Calculated properties

Crystal	Space group	Case	Functional	Remark	Result	experiment
6H-PbI2	P3m1	-	r2SCAN+rVV10	-	elastic constant C33 19.12 GPa; elastic constant C44 6.32 GPa; Poisson's ratio (Hill average) 0.292	PbI2 (CdI2 type, P-3m1): Poisson's ratio = 0.313 (298 K, Hill average from single-crystal constants, Brillouin scattering)
Cu3Au-type ZnPt3	-	+3% uniaxial strain along [001]	MACE-MPA-0 (machine-learned potential)	-	energy relative to the unstrained cell 4.887 meV/atom; uniaxial stress, positive in tension 3.579 GPa	-
tetragonal PbCsCl2Br	No. 123	-1% uniaxial strain along [100]	SCAN	-	calculated smallest direct gap 1.813 eV	unstrained PbCsCl2Br (alloy, Pnma): band gap = 2.88 eV
hexagonal TiMg7	No. 187	-	SCAN	-	net moment 0.26 μB per atom	-
orthorhombic AlGa3P4	No. 38	+1% biaxial strain in the (001) plane	PBE	-	longest distance from Al to its first shell of neighbours 2.389 Å; strain normal to the (001) plane -0.870 %	-
tetragonal Ti2CN	No. 123	+1.6% uniaxial strain along [100]	PET-MAD-S 1.6 (machine-learned potential)	without LO-TO splitting	top optical phonon 578 cm⁻¹	-
TaW2MoSe8	Pmm2	-	GFN1-xTB (tight binding)	-	bulk modulus 54 GPa	-
orthorhombic Mo3NbO8	No. 21	-	PBEsol	-	calculated band gap 0.00 eV	-
2H-SiC	-	+1% biaxial strain in the (0001) plane, other dimensions held	Tersoff (force field)	-	energy relative to the unstrained cell 3.808 meV/atom; mean in-plane stress, positive in tension 5.919 GPa	-
orthorhombic Ag2MgSiS4	No. 31	-	PBE0	-	calculated smallest direct gap 3.466 eV	-
CdZnSSe	P3m1	+0.75% biaxial strain in the (0001) plane	PET-MAD-S 1.6 (machine-learned potential)	-	energy relative to the unstrained cell 0.835 meV/atom; mean in-plane stress, positive in tension 0.747 GPa	-
rhombohedral GaBNSb	No. 160	at 6 GPa	PBEsol	-	change in volume -4.849 %	-
orthorhombic In4PAs2Sb	No. 38	+1.6% uniaxial strain along [010]	MACE-MPA-0 (machine-learned potential)	-	volume 30.6 Å³ per atom	-
orthorhombic Cu7MnAs4	No. 38	on the lattice of MnCu7Sb4	PBE	-	mean distance to the nearest neighbour 2.616 Å; mean distance from the As site to its 9 nearest neighbours 2.738 Å	-
monoclinic Cd2Ba3As4	No. 12	-1% biaxial strain in the (100) plane	CHGNet 0.3.0+D3(BJ) (machine-learned potential)	-	energy relative to the unstrained cell 0.730 meV/atom; mean in-plane stress, positive in tension -0.416 GPa	-
ZnTa2O6	P42/mnm	-	MACE-MPA-0 (machine-learned potential)	-	shear modulus (Hill average) 83.46 GPa; Young's modulus (Hill average) 217.1 GPa; elastic constant C11 234.6 GPa; elastic constant C12 142.1 GPa; elastic constant C13 133.9 GPa; elastic constant C33 375.1 GPa	-
orthorhombic VNb2N3	No. 71	-	MACE-MPA-0 (machine-learned potential)	-	volume 10.3 Å³ per atom	-
orthorhombic NbTiS4	No. 65	-	MACE-MPA-0 (machine-learned potential)	-	lowest optical phonon at the zone centre (negative if imaginary) 49.65 cm⁻¹	-
C15 Zn2Mg	-	-	r²SCAN	-	lattice constant a 7.272 Å; density 5.357 g/cm³; mean distance to the nearest neighbour 2.719 Å; shortest distance from Zn to its first shell of neighbours 2.571 Å; longest distance from Zn to its first shell of neighbours 2.571 Å	Zn2Mg (η', distorted Ni2In (B8_2) type, P21/m): density = 4.34 g/cm³ (density from lattice constants, precipitate in Al-Zn-Mg alloy, electron diffraction)
tetragonal Al3RuTi2	No. 119	+2.4% biaxial strain in the (001) plane, other dimensions held	PBE	-	density of states within about 0.4 eV of the Fermi level 0.556 states/eV per atom; energy relative to the unstrained cell 14.41 meV/atom; mean in-plane stress, positive in tension 5.854 GPa	-
hexagonal NbTaCN	No. 186	-	vdW-DF-C09	-	volume 11.0 Å³ per atom	-
InGa3Al4N8	Pm	-	PET-MAD-S 1.6 (machine-learned potential)	-	volume 11.4 Å³ per atom	-
monoclinic VLi3P2O8	No. 12	-	r²SCAN	-	largest spin moment on one atom 1.870 μB	-
WSeTe	-	sheet, +1% biaxial strain in its plane	r2SCAN+D3(BJ)	doubtful	ionization potential 5.52 eV	-
monoclinic Mg5CdTe6	No. 5	-	MACE-MPA-0 (machine-learned potential)	-	bulk modulus 43 GPa	-
trigonal Ga2S2Se	No. 164	-	PBE+D3(BJ)	-	density of states within about 0.2 eV of the Fermi level 0.388 states/eV per atom	-
trigonal Mo2SSeTe2	No. 156	+1% biaxial strain in the (0001) plane	r2SCAN+rVV10	doubtful: the gap is so narrow that the bands may be crossed or inverted	calculated smallest direct gap 0.132 eV	-
hexagonal MoWN2	No. 187	-	PBEsol	-	density of states within about 0.2 eV of the Fermi level 0.444 states/eV per atom	-
tetragonal InLiCs2Cl6	No. 123	-0.8% biaxial strain in the (001) plane	PBEsol	-	volume 27.6 Å³ per atom	unstrained InLiCs2Cl6 (R-3m): volume = 28.02 Å³/atom (diffraction)
tetragonal Pb4AuCo	No. 97	-	PBEsol	-	density of states within about 0.2 eV of the Fermi level 0.845 states/eV per atom; spin polarisation near the Fermi level -45.70 %; largest spin moment on one atom 1.440 μB	-
tetragonal Be2Li2CS	No. 99	-	PET-OMAD-S (machine-learned potential)	doubtful: it includes the strain energy of another functional's geometry	energy of formation -0.45 eV per atom	-
TaNbP2	P1	-	r²SCAN	doubtful: it includes the strain energy of another functional's geometry	energy of formation -1.07 eV per atom	-